Ta2O5 [Cmmm], -1% biaxial strain in the (100) plane | PBEsol | V/N: 13.6 A^3/atom [experiment: unstrained Ta2O5 (Pmmm): volume = 12.73 Å³/atom (diffraction)]